Computed values

ZrSe₂ [R-3m], using the ZrS₂ cell parameters by HLE17 (remark: doubtful: the gap is so narrow that the bands may be crossed or inverted) → calculated lowest direct band-gap energy E_dir 1.029 eV; vs expt.: unstrained ZrSe2 (P-3m1): smallest direct gap 1.61 eV
keatite (SiO₂), +1.5% [001] uniaxial strain, lateral dimensions fixed by r2SCAN → calculated lowest direct band-gap energy E_dir 6.259 eV; vs expt.: unstrained SiO2 (P42/mnm): optical gap 8.75 eV (single crystal, 290 K, optical absorption threshold)